Computed values

Formula & Space group & System & Theory & Remark & Volume [Å3/atom] & experimental value \\
\hline
MoAl2 & I4/mmm & - & rVV10 & - & 16 & - \\
TaRuRhCo & Pmmm, No. 47 & - & PET-OMat-S (machine-learned potential) & - & 14 & - \\
zinc-blende CdO & - & - & DFT (LDA) & - & 16 & CdO (Fm-3m): volume 12.94 Å³/atom (diffraction) \\
AlPO$_{4}$ & P2$_{1}$, No. 4 & +1.5% biaxial strain parallel to (010) & DFT (LDA) & - & 14 & unstrained AlPO4 (P3121): volume 12.86 Å³/atom (diffraction) \\
AlN & F-43m & +1.6% biaxial strain in the (001) plane & DFT (r2SCAN) & - & 11 & unstrained AlN (P63mc): volume 10.43 Å³/atom (diffraction) \\
Sr2HfNbO6 & P4/mmm, no. 123 & - & PET-OMat-S (machine-learned potential) & - & 14 & - \\
TiSi4C5 & R3m & +2% biaxial strain in the (0001) plane & GFN1-xTB (tight binding) & - & 12 & - \\
MnFeCo$_{2}$ & P4mm, No. 99 & [100] axis strained uniaxially by +1% & DFT-PBEsol & doubtful & 10 & - \\
CaCu$_{2}$O$_{2}$ & I4$_{1}$/amd, No. 141 & - & PET-OMat-S+D3(BJ) (machine-learned potential) & - & 13 & - \\
ZrTaCN & P4/mmm, No. 123 & - & DFT (r2SCAN) & - & 12 & - \\
Sb & Pm$\bar{3}$m, No. 221 & at 6 GPa & DFT (r2SCAN) & - & 27 & Sb (Pm-3m) at ambient pressure: volume 31.55 Å³/atom (diffraction) \\
Ti$_{3}$Pd$_{3}$GeSi$_{2}$ & P$\bar{6}$2m, No. 189 & -2.4% biaxial strain parallel to (0001) & PET-OMat-S (machine-learned potential) & - & 15 & - \\